Relaxed structures from a DFT study of Fe on B's site in BAs (F-43m)

They can include metastable forms and reference structures, such as a clean host or a free molecule. Learned potentials proposed many of the starting structures, and made any amorphous part.

A periodic cell (As64B63Fe, charge +1), relaxed in r2SCAN:
128
Lattice="-9.5689 0 9.5689 0 9.5689 9.5689 -9.5689 9.5689 0" pbc="T T T"
B -2.416 2.416 0.014
B -4.785 4.785 0.009
B -7.154 7.154 0.013
B -2.416 0.013 2.416
B -4.787 2.394 2.395
B -0.014 2.416 2.416
B -7.175 4.782 2.395
B -2.394 4.787 2.394
B -9.557 7.154 2.415
B -4.782 7.175 2.394
B -7.153 9.555 2.416
As -3.588 3.588 3.588
As -5.981 5.981 3.588
As -8.374 8.372 3.598
As -10.765 10.764 3.598
B -4.785 0.008 4.784
B -7.175 2.395 4.782
B -2.394 2.394 4.787
B -9.562 4.786 4.784
B -4.785 4.785 4.784
B -0.008 4.785 4.785
B -11.961 7.176 4.787
B -7.175 7.176 4.788
B -2.394 7.175 4.782
B -9.569 9.569 4.79
B -4.785 9.562 4.784
B -7.177 11.961 4.787
As -5.981 3.589 5.981
As -8.372 5.981 5.981
As -3.588 5.981 5.981
As -10.765 8.371 5.983
As -5.981 8.373 5.982
As -13.156 10.765 5.982
As -8.372 10.765 5.983
As -10.765 13.156 5.982
B -7.154 0.013 7.154
B -9.556 2.416 7.154
B -4.782 2.395 7.175
B -11.96 4.786 7.177
B -7.175 4.787 7.175
B -2.394 4.782 7.175
B -14.351 7.178 7.178
B -9.568 7.177 7.177
B -4.787 7.175 7.175
B -0.013 7.154 7.154
B -11.96 9.569 7.177
B -7.177 9.568 7.177
B -2.415 9.555 7.154
B -9.57 11.96 7.177
B -4.786 11.959 7.178
B -7.178 14.351 7.178
As -8.373 3.598 8.374
As -10.765 5.983 8.372
As -5.981 5.981 8.373
As -13.154 8.372 8.372
As -8.373 8.372 8.373
As -3.598 8.373 8.374
As -15.541 10.764 8.373
As -10.764 10.764 8.373
As -5.983 10.765 8.373
As -13.156 13.156 8.373
As -8.372 13.154 8.372
As -10.764 15.54 8.373
Fe -9.568 0.004 9.569
B -7.153 2.416 9.556
B -9.569 4.79 9.569
B -4.784 4.786 9.562
B -11.961 7.177 9.569
B -7.177 7.177 9.568
B -2.414 7.154 9.556
B -14.348 9.569 9.569
B -9.569 9.568 9.569
B -4.789 9.569 9.569
B -11.961 11.961 9.568
B -7.177 11.961 9.57
B -9.569 14.348 9.569
As -10.765 3.598 10.765
As -13.156 5.982 10.766
As -8.372 5.983 10.765
As -15.54 8.372 10.764
As -10.765 8.372 10.765
As -5.983 8.372 10.765
As -17.862 10.844 10.844
As -13.154 10.765 10.765
As -8.373 10.764 10.764
As -3.597 10.764 10.765
As -15.537 13.17 10.769
As -10.765 13.154 10.765
As -5.982 13.156 10.765
As -13.168 15.538 10.77
As -8.373 15.54 10.765
As -10.841 17.866 10.841
B -7.177 4.786 11.96
B -9.57 7.177 11.961
B -4.787 7.177 11.96
B -11.961 9.568 11.961
B -7.177 9.569 11.961
B -14.351 11.961 11.96
B -9.568 11.96 11.96
B -11.96 14.351 11.96
As -10.765 5.982 13.156
As -13.156 8.373 13.156
As -8.373 8.372 13.154
As -15.538 10.77 13.169
As -10.764 10.764 13.154
As -5.982 10.765 13.156
As -17.937 13.17 13.17
As -13.156 13.156 13.158
As -8.373 13.156 13.156
As -15.549 15.548 13.158
As -10.77 15.538 13.169
As -13.17 17.936 13.17
B -9.569 9.569 14.348
B -7.178 7.178 14.351
B -11.96 11.96 14.352
B -14.353 14.352 14.353
As -10.764 8.372 15.539
As -13.169 10.768 15.537
As -8.373 10.765 15.54
As -10.768 13.169 15.536
As -17.937 15.537 15.537
As -15.537 17.937 15.536
As -15.549 13.157 15.55
As -13.158 15.548 15.55
As -10.843 10.843 17.863
As -13.17 13.17 17.937
As -15.537 15.536 17.936
As -17.866 17.866 17.866

A periodic cell (As64B63Fe, atomic moments summing to 0.9 μB), relaxed in r2SCAN:
128
Lattice="-9.5689 0 9.5689 0 9.5689 9.5689 -9.5689 9.5689 0" pbc="T T T"
B -4.789 4.788 0.001
B -2.402 0.005 2.403
B -7.176 4.784 2.391
B -9.56 7.162 2.413
B -9.561 11.974 2.421
B -7.112 9.566 2.456
As -3.586 3.583 3.584
As -5.978 5.979 3.588
As -8.364 8.372 3.6
As -10.761 10.762 3.592
B -4.783 0.004 4.783
B -9.565 4.79 4.777
B -4.783 4.78 4.783
B -0.001 4.787 4.788
B -11.96 7.18 4.783
B -7.175 7.17 4.791
B -9.566 9.566 4.788
B -4.786 9.564 4.781
B -11.959 11.959 4.784
B -7.174 11.963 4.79
As -5.98 3.583 5.98
As -8.371 5.975 5.985
As -3.587 5.978 5.979
As -10.764 8.372 5.982
As -5.981 8.369 5.982
As -13.155 10.764 5.98
As -8.373 10.765 5.982
As -10.765 13.157 5.98
B -7.164 0.006 7.162
B -7.18 4.773 7.181
B -2.389 4.786 7.176
B -14.354 7.18 7.175
B -9.569 7.174 7.177
B -4.787 7.171 7.176
B -11.96 9.568 7.177
B -7.176 9.568 7.176
B -14.351 11.958 7.177
B -9.567 11.964 7.177
As -8.379 3.572 8.377
As -10.763 5.975 8.371
As -5.983 5.975 8.372
As -13.155 8.37 8.373
As -8.372 8.371 8.371
As -3.594 8.373 8.364
As -15.544 10.762 8.375
As -10.764 10.766 8.371
As -5.981 10.765 8.371
As -13.155 13.157 8.37
As -8.372 13.16 8.373
As -10.763 15.552 8.372
Fe -9.577 0.097 9.563
B -9.568 4.776 9.567
B -4.778 4.788 9.565
B -16.728 7.168 9.573
B -11.958 7.173 9.567
B -7.178 7.173 9.567
B -2.403 7.17 9.563
B -14.347 9.567 9.569
B -9.568 9.569 9.567
B -4.785 9.567 9.564
B -16.717 11.973 9.575
B -11.959 11.963 9.566
B -7.176 11.962 9.567
B -2.422 11.978 9.554
B -9.567 14.357 9.568
As -10.757 3.571 10.754
As -13.152 5.975 10.763
As -8.372 5.974 10.761
As -15.538 8.373 10.77
As -10.764 8.37 10.763
As -5.981 8.372 10.759
As -13.154 10.767 10.763
As -8.372 10.765 10.763
As -3.589 10.763 10.758
As -15.532 13.171 10.767
As -10.764 13.161 10.761
As -5.981 13.156 10.764
As -13.163 15.548 10.762
As -8.37 15.55 10.764
As -10.802 17.883 10.82
As -17.813 10.806 10.894
B -11.954 4.772 11.953
B -14.346 7.172 11.959
B -9.568 7.172 11.957
B -4.783 7.181 11.958
B -11.96 9.568 11.957
B -7.176 9.568 11.958
B -14.347 11.963 11.962
B -9.569 11.964 11.957
B -4.784 11.957 11.957
B -16.743 14.354 11.962
B -11.957 14.362 11.956
As -10.763 5.974 13.151
As -13.154 8.37 13.154
As -8.374 8.372 13.152
As -15.519 10.768 13.186
As -10.765 10.767 13.151
As -5.98 10.763 13.154
As -17.938 13.17 13.171
As -13.155 13.166 13.15
As -8.371 13.156 13.154
As -10.763 15.545 13.165
As -15.548 15.553 13.154
As -13.163 17.944 13.162
B -11.959 7.171 14.346
B -9.571 9.568 14.345
B -11.965 11.966 14.342
B -7.177 11.958 14.35
B -7.177 7.18 14.35
B -14.353 14.358 14.351
As -10.77 8.374 15.538
As -13.189 10.768 15.513
As -8.376 10.762 15.541
As -15.552 13.166 15.55
As -10.768 13.176 15.526
As -17.943 15.548 15.54
As -13.157 15.554 15.547
As -15.542 17.944 15.54
B -9.574 7.169 16.728
B -12.026 9.57 16.676
B -14.359 11.964 16.739
B -9.577 11.984 16.705
B -16.748 14.361 16.746
B -11.963 14.356 16.74
As -10.894 10.824 17.796
As -13.175 13.173 17.936
As -15.541 15.546 17.943
As -17.893 17.888 17.896

A periodic cell (As27B26Fe, charge +1), relaxed in HSE06 with forces of up to 0.24 eV/Å left:
54
Lattice="-7.1767 0 7.1767 0 7.1767 7.1767 -7.1767 7.1767 0" pbc="T T T"
Fe -7.177 7.177 0.112
B -2.42 0.027 2.413
B -4.785 2.394 2.39
B -0.017 2.423 2.413
B -7.159 4.756 2.414
B -4.755 7.152 2.413
As -3.588 3.59 3.578
As -5.982 5.982 3.588
As -8.37 8.373 3.589
B -4.776 0.021 4.772
B -7.165 2.401 4.772
B -2.391 2.395 4.778
B -9.567 4.786 4.79
B -4.785 4.785 4.779
B -0.01 4.778 4.772
B -7.176 7.177 4.784
B -2.399 7.158 4.771
B -4.785 9.57 4.79
As -5.986 3.6 5.969
As -8.371 5.984 5.976
As -3.6 5.986 5.969
As -10.751 8.37 5.969
As -5.982 8.372 5.975
As -8.366 10.755 5.969
B -4.758 2.419 7.134
B -2.418 4.759 7.134
B -7.176 4.788 7.176
B -9.567 7.177 7.177
B -4.787 7.179 7.177
B -7.175 9.568 7.177
As -8.375 3.596 8.361
As -10.757 5.974 8.36
As -5.984 5.985 8.365
As -8.369 8.37 8.364
As -3.595 8.38 8.36
As -10.764 10.766 8.388
As -5.977 10.761 8.361
As -13.032 8.497 8.482
As -8.497 13.035 8.482
B -9.567 4.784 9.568
B -4.791 4.793 9.57
B -7.176 7.178 9.568
B -9.56 9.562 9.569
As -8.37 5.98 10.754
As -10.755 8.38 10.773
As -5.982 8.375 10.754
As -13.152 10.775 10.771
As -8.377 10.757 10.771
As -10.774 13.153 10.773
As -8.432 8.433 13.094
As -13.097 13.099 13.094
As -10.764 10.766 13.153
B -9.584 9.587 14.349
B -11.944 11.945 14.348

A periodic cell (As27B26Fe, charge +1, net moment 2 μB), relaxed in HSE06:
54
Lattice="-7.1767 0 7.1767 0 7.1767 7.1767 -7.1767 7.1767 0" pbc="T T T"
Fe -7.176 7.178 0.09
B -2.417 0.019 2.409
B -0.013 2.423 2.412
B -7.163 4.756 2.412
B -4.758 7.16 2.409
As -3.588 3.59 3.58
As -5.984 5.985 3.588
As -8.368 8.371 3.589
B -4.775 0.009 4.769
B -2.39 2.392 4.78
B -9.569 4.785 4.788
B -4.785 4.787 4.78
B -7.176 7.178 4.786
B -2.4 7.17 4.769
B -4.783 9.571 4.788
As -5.989 3.599 5.968
As -8.373 5.982 5.976
As -3.596 5.99 5.97
As -10.756 8.365 5.969
As -5.98 8.373 5.976
As -8.362 10.756 5.968
B -4.766 2.413 7.133
B -2.409 4.766 7.133
B -9.589 2.417 7.173
B -7.176 4.79 7.177
B -9.567 7.177 7.178
B -4.786 7.179 7.178
B -7.175 9.566 7.177
As -8.374 3.597 8.362
As -10.759 5.977 8.362
As -5.982 5.985 8.366
As -8.37 8.37 8.365
As -3.593 8.378 8.362
As -10.764 10.766 8.38
As -5.978 10.759 8.363
As -13.013 8.523 8.515
As -8.516 13.009 8.515
B -9.565 4.789 9.57
B -4.79 4.792 9.569
B -7.176 7.178 9.568
B -9.562 9.564 9.569
B -4.787 9.567 9.57
As -8.367 5.983 10.76
As -10.754 8.375 10.774
As -5.985 8.372 10.76
As -13.158 10.774 10.772
As -8.371 10.758 10.772
As -10.774 13.158 10.774
B -7.177 4.773 11.944
B -7.175 9.582 11.944
As -8.472 8.482 13.069
As -13.057 13.051 13.069
As -10.764 10.766 13.162
B -11.94 11.939 14.35

A periodic cell (As27B26Fe, net moment 1 μB), relaxed in HSE06:
54
Lattice="-7.1767 0 7.1767 0 7.1767 7.1767 -7.1767 7.1767 0" pbc="T T T"
B -4.732 4.74 0.011
B -2.398 0.012 2.402
B -4.788 2.389 2.416
B -7.169 4.776 2.403
As -3.584 3.594 3.595
As -5.979 5.989 3.582
As -8.364 8.377 3.583
B -7.191 2.425 4.785
B -9.562 4.792 4.792
B -4.785 4.796 4.791
B -11.935 7.169 4.788
B -7.172 7.182 4.787
B -2.408 7.196 4.787
B -9.558 9.569 4.79
B -4.781 9.574 4.792
As -5.984 3.603 5.979
As -8.366 5.989 5.981
As -3.591 5.995 5.981
As -10.753 8.371 5.981
As -5.977 8.376 5.981
As -8.359 10.762 5.98
B -9.612 2.449 7.188
B -4.768 2.411 7.159
B -7.174 4.796 7.189
B -2.399 4.777 7.158
B -9.561 7.18 7.19
B -4.783 7.185 7.189
B -7.169 9.569 7.189
As -8.373 3.603 8.376
As -10.753 5.979 8.376
As -5.979 5.991 8.38
As -13.086 8.449 8.44
As -8.365 8.375 8.38
As -3.59 8.386 8.376
As -10.76 10.771 8.372
As -5.97 10.763 8.376
As -8.435 13.093 8.44
B -7.174 2.413 9.58
B -9.555 4.799 9.593
B -11.945 7.177 9.579
B -7.172 7.183 9.59
B -9.563 9.574 9.575
B -11.957 11.968 9.575
As -8.358 5.993 10.792
As -10.762 8.376 10.764
As -5.985 8.372 10.793
As -13.155 10.766 10.762
As -8.365 10.776 10.761
As -10.758 13.166 10.764
B -14.33 11.94 11.961
As -8.501 8.522 13.116
As -13.019 13.02 13.116
As -10.76 10.771 13.161
Fe -7.172 7.182 14.287

A periodic cell (As27B26Fe, charge -3, net moment 4 μB), relaxed in HSE06 with forces of up to 0.16 eV/Å left:
54
Lattice="-7.1767 0 7.1767 0 7.1767 7.1767 -7.1767 7.1767 0" pbc="T T T"
As -3.588 3.589 3.577
As -5.986 5.987 3.567
As -8.366 8.368 3.568
B -9.573 4.779 4.794
B -4.792 4.794 4.792
B -7.176 7.178 4.796
B -9.56 9.562 4.792
As -5.985 3.581 5.977
As -8.375 5.979 5.972
As -3.579 5.987 5.977
As -10.774 8.369 5.977
As -5.977 8.376 5.972
As -8.367 10.774 5.977
B -7.179 4.785 7.188
B -9.57 7.175 7.188
B -4.782 7.181 7.188
B -11.943 9.589 7.206
B -7.173 9.571 7.188
B -9.585 11.943 7.206
As -8.372 3.577 8.359
As -10.778 5.982 8.36
As -5.981 5.984 8.366
As -8.371 8.372 8.366
As -3.574 8.374 8.36
As -10.764 10.766 8.351
As -5.98 10.779 8.36
As -13.086 8.448 8.455
As -8.443 13.085 8.455
B -9.562 4.792 9.567
B -11.941 7.2 9.596
B -7.176 7.178 9.581
B -14.331 9.591 9.595
B -9.57 9.572 9.58
B -4.79 9.564 9.567
B -7.198 11.942 9.595
B -11.959 11.961 9.58
B -9.588 14.332 9.596
As -8.372 5.983 10.767
As -10.762 8.357 10.763
As -5.98 8.373 10.767
As -13.174 10.77 10.763
As -8.355 10.762 10.763
As -10.767 13.175 10.763
B -9.588 7.21 11.949
B -11.941 14.322 11.949
B -11.956 9.576 11.971
B -7.207 9.59 11.951
B -14.322 11.942 11.951
As -8.464 8.469 13.072
As -13.065 13.063 13.072
As -10.764 10.766 13.166
Fe -7.176 7.178 14.345
B -9.588 9.592 14.336
B -11.94 11.94 14.336

A periodic cell (As27B26Fe, charge -1), relaxed in HSE06:
54
Lattice="-7.1767 0 7.1767 0 7.1767 7.1767 -7.1767 7.1767 0" pbc="T T T"
B -2.459 2.463 0.025
B -4.716 4.716 0.025
B -4.797 2.381 2.427
B -2.378 4.798 2.427
As -3.588 3.589 3.603
As -5.983 5.984 3.575
As -8.369 8.371 3.575
B -7.213 2.433 4.79
B -9.569 4.786 4.79
B -4.793 4.795 4.797
B -11.929 7.144 4.792
B -7.176 7.178 4.787
B -2.423 7.212 4.792
B -9.559 9.561 4.797
B -4.783 9.57 4.79
B -7.14 11.923 4.79
As -5.987 3.593 5.984
As -8.371 5.983 5.981
As -3.59 5.989 5.984
As -10.762 8.367 5.984
As -5.981 8.372 5.981
As -8.365 10.762 5.984
B -7.179 4.79 7.193
B -9.565 7.174 7.193
B -4.787 7.182 7.193
B -11.964 9.566 7.181
B -7.173 9.566 7.193
B -9.564 11.966 7.181
As -8.376 3.595 8.385
As -10.759 5.976 8.385
As -5.982 5.984 8.385
As -13.17 8.359 8.358
As -8.37 8.371 8.385
As -3.593 8.38 8.385
As -10.764 10.766 8.358
As -5.976 10.761 8.385
As -8.358 13.173 8.359
B -11.971 7.189 9.563
B -7.176 7.178 9.599
B -14.34 9.559 9.562
B -9.573 9.576 9.575
B -11.956 11.956 9.575
B -7.189 11.973 9.562
B -9.558 14.344 9.563
As -10.779 8.368 10.749
As -13.162 10.747 10.746
As -8.366 10.786 10.746
As -10.749 13.164 10.749
As -8.359 5.992 10.81
As -5.994 8.363 10.81
As -8.543 8.556 13.135
As -12.987 12.977 13.136
As -10.764 10.766 13.166
Fe -7.177 7.178 14.083

A periodic cell (As27B26Fe, charge -1, net moment 2 μB), relaxed in HSE06 with forces of up to 0.19 eV/Å left:
54
Lattice="-7.1767 0 7.1767 0 7.1767 7.1767 -7.1767 7.1767 0" pbc="T T T"
B -7.177 4.77 2.425
B -9.579 7.175 2.423
B -4.773 7.18 2.423
B -7.175 9.586 2.425
As -3.588 3.59 3.586
As -5.978 5.979 3.6
As -8.374 8.376 3.6
B -9.57 4.784 4.789
B -4.78 4.784 4.804
B -7.176 7.178 4.798
B -9.572 9.572 4.804
B -4.782 9.572 4.789
As -5.991 3.58 5.979
As -8.375 5.98 5.983
As -3.575 5.993 5.981
As -10.777 8.362 5.981
As -5.977 8.376 5.983
As -8.361 10.776 5.979
B -7.178 4.782 7.184
B -9.575 7.175 7.184
B -4.777 7.18 7.184
B -11.974 9.56 7.186
B -7.174 9.574 7.184
B -9.555 11.972 7.186
As -8.374 3.579 8.366
As -10.779 5.98 8.366
As -5.98 5.983 8.367
As -8.372 8.373 8.367
As -3.573 8.376 8.366
As -10.764 10.766 8.365
As -5.978 10.776 8.367
As -13.124 8.415 8.485
As -8.405 13.117 8.485
B -9.565 4.791 9.569
B -4.785 4.787 9.57
B -7.176 7.178 9.571
B -9.567 9.569 9.57
B -4.787 9.564 9.569
As -8.368 5.986 10.769
As -10.767 8.367 10.758
As -5.984 8.37 10.769
As -13.163 10.763 10.757
As -8.365 10.77 10.757
As -10.762 13.165 10.758
B -9.592 7.203 11.934
B -7.2 9.598 11.932
B -14.329 11.934 11.932
B -11.937 14.329 11.934
As -8.467 8.48 13.059
As -13.061 13.052 13.059
As -10.764 10.766 13.165
Fe -7.176 7.178 14.306
B -9.587 9.593 14.33
B -11.942 11.939 14.33

A periodic cell (As27B26Fe, charge -1, net moment 4 μB), relaxed in HSE06 with forces of up to 0.24 eV/Å left:
54
Lattice="-7.1767 0 7.1767 0 7.1767 7.1767 -7.1767 7.1767 0" pbc="T T T"
Fe -7.176 7.178 0.034
B -7.184 4.767 2.418
As -3.587 3.59 3.578
As -5.979 5.989 3.576
As -8.373 8.366 3.576
B -9.568 4.784 4.789
B -4.788 4.788 4.787
B -7.176 7.178 4.785
B -9.564 9.567 4.787
B -4.784 9.571 4.789
As -5.98 3.583 5.978
As -8.37 5.982 5.977
As -3.584 5.985 5.975
As -10.768 8.37 5.974
As -5.982 8.374 5.977
As -8.372 10.773 5.978
B -7.175 4.782 7.18
B -9.568 7.179 7.18
B -4.784 7.177 7.18
B -11.929 9.597 7.189
B -7.177 9.573 7.18
B -9.599 11.935 7.189
As -8.369 3.577 8.362
As -10.77 5.984 8.366
As -5.982 5.982 8.37
As -8.37 8.374 8.37
As -3.582 8.371 8.366
As -10.764 10.766 8.361
As -5.983 10.778 8.362
As -13.034 8.483 8.485
As -8.495 13.048 8.485
B -9.561 4.788 9.564
B -11.924 7.192 9.604
B -7.176 7.178 9.574
B -14.345 9.589 9.595
B -9.565 9.571 9.575
B -4.791 9.567 9.564
B -11.964 11.961 9.575
B -9.604 14.339 9.603
As -8.372 5.984 10.768
As -10.755 8.366 10.77
As -5.98 8.372 10.768
As -13.17 10.767 10.765
As -8.359 10.765 10.765
As -10.774 13.166 10.77
B -9.589 7.198 11.943
B -7.19 9.592 11.943
B -14.339 11.94 11.943
B -11.94 14.334 11.943
As -8.475 8.482 13.051
As -13.054 13.05 13.051
As -10.764 10.766 13.162
B -9.593 9.591 14.335
B -11.936 11.941 14.335

A periodic cell (As27B26Fe, charge +1, net moment 4 μB), relaxed in HSE06 with forces of up to 0.17 eV/Å left:
54
Lattice="-7.1767 0 7.1767 0 7.1767 7.1767 -7.1767 7.1767 0" pbc="T T T"
Fe -7.176 7.178 0.054
B -2.425 0.021 2.423
B -4.785 2.393 2.391
B -0.014 2.429 2.422
B -7.161 4.75 2.423
B -4.751 7.158 2.422
As -3.587 3.59 3.581
As -5.982 5.983 3.6
As -8.37 8.373 3.599
B -2.393 2.397 4.785
B -9.569 4.785 4.787
B -4.782 4.782 4.785
B -7.176 7.178 4.791
B -4.783 9.571 4.787
As -5.992 3.597 5.971
As -8.373 5.982 5.978
As -3.595 5.992 5.972
As -10.757 8.364 5.972
As -5.979 8.374 5.978
As -8.36 10.759 5.971
B -4.777 2.402 7.134
B -2.399 4.777 7.134
B -7.179 4.788 7.177
B -9.568 7.175 7.177
B -4.784 7.181 7.177
B -7.173 9.568 7.177
As -8.375 3.594 8.362
As -10.761 5.976 8.361
As -5.984 5.988 8.361
As -8.368 8.368 8.361
As -3.591 8.379 8.361
As -10.765 10.766 8.392
As -5.977 10.761 8.362
As -13.016 8.515 8.55
As -8.513 13.017 8.55
B -9.567 4.787 9.568
B -4.795 4.796 9.564
B -7.176 7.178 9.563
B -9.557 9.559 9.564
As -8.367 5.984 10.754
As -10.752 8.375 10.774
As -5.984 8.372 10.755
As -13.156 10.776 10.773
As -8.373 10.756 10.773
As -10.777 13.157 10.774
B -7.178 4.767 11.932
B -9.586 7.17 11.932
B -4.766 7.185 11.932
B -7.175 9.588 11.932
As -8.482 8.486 13.047
As -13.047 13.046 13.047
As -10.764 10.766 13.163
B -9.591 9.596 14.343
B -11.937 11.937 14.344

A periodic cell (As27B26Fe, charge -2, net moment 1 μB), relaxed in HSE06 with forces of up to 0.16 eV/Å left:
54
Lattice="-7.1767 0 7.1767 0 7.1767 7.1767 -7.1767 7.1767 0" pbc="T T T"
B -4.784 2.388 2.401
B -7.191 4.793 2.417
B -9.553 7.156 2.414
As -3.584 3.595 3.597
As -5.976 5.989 3.592
As -8.367 8.377 3.592
B -7.203 2.439 4.768
B -9.57 4.786 4.797
B -4.78 4.797 4.81
B -7.172 7.183 4.803
B -9.564 9.568 4.81
As -5.982 3.585 5.989
As -8.372 5.985 5.991
As -3.564 5.994 5.991
As -10.779 8.371 5.992
As -5.971 8.381 5.99
As -8.362 10.78 5.988
B -9.588 2.429 7.172
B -11.933 4.76 7.172
B -7.173 4.789 7.195
B -9.572 7.182 7.196
B -4.772 7.184 7.195
B -11.969 9.57 7.213
B -7.17 9.577 7.195
B -9.551 11.973 7.212
As -8.365 3.581 8.381
As -10.783 5.991 8.38
As -5.972 5.986 8.385
As -13.17 8.378 8.416
As -8.371 8.38 8.385
As -3.56 8.374 8.38
As -10.76 10.771 8.36
As -5.978 10.785 8.381
As -8.35 13.164 8.416
B -9.559 4.8 9.578
B -11.966 7.209 9.59
B -7.172 7.183 9.59
B -14.33 9.572 9.593
B -9.57 9.582 9.585
B -11.95 11.96 9.585
As -8.364 5.989 10.79
As -10.77 8.367 10.76
As -5.98 8.377 10.79
As -13.164 10.755 10.756
As -8.356 10.787 10.756
As -10.75 13.175 10.76
B -14.317 11.925 11.944
B -9.588 7.218 11.952
B -11.95 9.58 11.974
B -11.932 14.324 11.952
As -8.486 8.521 13.072
As -13.034 13.02 13.071
As -10.76 10.771 13.184
Fe -7.171 7.182 14.183

A periodic cell (As27B26Fe, charge -2, net moment 3 μB), relaxed in HSE06 with forces of up to 0.19 eV/Å left:
54
Lattice="-7.1767 0 7.1767 0 7.1767 7.1767 -7.1767 7.1767 0" pbc="T T T"
As -3.583 3.594 3.587
As -5.982 5.994 3.57
As -8.361 8.372 3.57
B -9.567 4.786 4.79
B -4.789 4.799 4.792
B -7.172 7.183 4.791
B -9.554 9.567 4.792
As -5.975 3.582 5.985
As -8.37 5.985 5.982
As -3.572 5.985 5.983
As -10.772 8.38 5.983
As -5.974 8.38 5.982
As -8.369 10.784 5.985
B -7.169 4.787 7.185
Fe -14.348 7.183 7.18
B -9.568 7.185 7.185
B -4.776 7.18 7.185
B -11.935 9.597 7.213
B -7.174 9.578 7.185
B -9.585 11.945 7.213
As -8.361 3.577 8.369
As -10.777 5.993 8.37
As -5.972 5.984 8.38
As -8.371 8.382 8.38
As -3.567 8.373 8.37
As -10.76 10.771 8.353
As -5.982 10.788 8.369
As -13.078 8.455 8.451
As -8.442 13.087 8.451
B -9.558 4.795 9.565
B -11.94 7.211 9.596
B -7.172 7.183 9.584
B -14.32 9.592 9.595
B -9.57 9.58 9.584
B -4.785 9.57 9.565
B -11.95 11.961 9.584
B -7.2 11.95 9.595
B -9.58 14.331 9.596
As -8.368 5.987 10.779
As -10.757 8.36 10.771
As -5.975 8.378 10.779
As -13.171 10.776 10.771
As -8.349 10.766 10.771
As -10.763 13.182 10.771
B -9.583 7.213 11.954
B -11.953 9.579 11.967
B -7.201 9.593 11.956
B -14.319 11.949 11.957
B -11.936 14.329 11.954
As -8.449 8.462 13.08
As -13.07 13.08 13.08
As -10.76 10.771 13.176
B -9.578 9.59 14.331
B -11.942 11.952 14.331

A periodic cell (As27B26Fe, net moment 3 μB), relaxed in HSE06 with forces of up to 0.12 eV/Å left:
54
Lattice="-7.1767 0 7.1767 0 7.1767 7.1767 -7.1767 7.1767 0" pbc="T T T"
Fe -7.176 7.178 0.025
B -7.168 4.763 2.426
B -9.598 7.184 2.431
B -4.754 7.171 2.431
B -7.184 9.592 2.426
As -3.588 3.59 3.584
As -5.978 5.983 3.601
As -8.374 8.373 3.601
B -4.782 4.782 4.796
B -7.176 7.178 4.797
B -9.571 9.573 4.796
As -5.994 3.585 5.972
As -8.375 5.978 5.979
As -3.584 5.996 5.972
As -10.768 8.36 5.972
As -5.977 8.378 5.979
As -8.358 10.771 5.972
B -4.787 2.39 7.154
B -7.178 4.783 7.18
B -2.389 4.789 7.154
B -9.57 7.176 7.18
B -4.782 7.18 7.18
B -7.174 9.573 7.18
As -8.373 3.582 8.361
As -10.77 5.979 8.363
As -5.982 5.983 8.364
As -8.37 8.373 8.364
As -3.582 8.376 8.363
As -10.764 10.766 8.373
As -5.979 10.774 8.362
As -13.051 8.472 8.531
As -8.478 13.059 8.531
B -9.566 4.786 9.565
B -4.79 4.789 9.568
B -7.176 7.178 9.566
B -9.562 9.567 9.568
B -4.786 9.57 9.565
As -8.369 5.983 10.757
As -10.755 8.369 10.768
As -5.983 8.372 10.758
As -13.164 10.77 10.765
As -8.365 10.762 10.765
As -10.774 13.164 10.768
B -7.164 4.766 11.93
B -9.587 7.19 11.93
B -4.765 7.166 11.93
B -7.189 9.59 11.93
B -11.957 9.573 11.963
B -9.571 11.959 11.963
As -8.471 8.477 13.048
As -13.058 13.055 13.048
As -10.764 10.766 13.168
B -9.587 9.589 14.333
B -11.942 11.943 14.333

A periodic cell (As27B26Fe, charge +1), relaxed in DD-RSH-CAM:
54
Lattice="-7.1767 0 7.1767 0 7.1767 7.1767 -7.1767 7.1767 0" pbc="T T T"
Fe -7.176 7.177 0.173
B -2.425 0.021 2.408
B -4.751 7.157 2.408
As -3.587 3.589 3.576
As -5.986 5.987 3.581
As -8.366 8.369 3.581
B -4.785 0.012 4.777
B -2.387 2.391 4.772
B -9.569 4.785 4.784
B -4.788 4.788 4.771
B -7.176 7.178 4.782
B -2.39 7.167 4.777
As -5.989 3.602 5.963
As -8.372 5.982 5.971
As -3.601 5.991 5.963
As -10.751 8.365 5.963
As -5.98 8.374 5.971
As -8.363 10.754 5.963
B -4.755 2.421 7.119
B -2.42 4.758 7.119
B -7.176 4.79 7.175
B -9.563 7.177 7.174
B -4.788 7.179 7.175
B -7.176 9.565 7.174
As -8.375 3.595 8.356
As -10.756 5.974 8.356
As -5.983 5.987 8.364
As -8.369 8.369 8.365
As -3.596 8.382 8.356
As -10.764 10.766 8.389
As -5.977 10.76 8.355
As -13.006 8.519 8.493
As -8.523 13.013 8.493
B -7.187 2.424 9.583
B -9.564 4.786 9.566
B -4.793 4.794 9.57
B -7.176 7.178 9.57
B -9.559 9.562 9.57
B -4.788 9.57 9.566
B -7.165 11.932 9.582
As -8.368 5.981 10.758
As -10.747 8.373 10.779
As -5.984 8.375 10.758
As -13.158 10.779 10.776
As -8.37 10.753 10.776
As -10.782 13.16 10.779
B -7.178 4.784 11.952
B -11.959 9.571 11.961
B -7.174 9.572 11.953
As -8.422 8.425 13.116
As -13.107 13.107 13.116
As -10.765 10.766 13.156
B -9.586 9.587 14.34
B -11.943 11.945 14.34
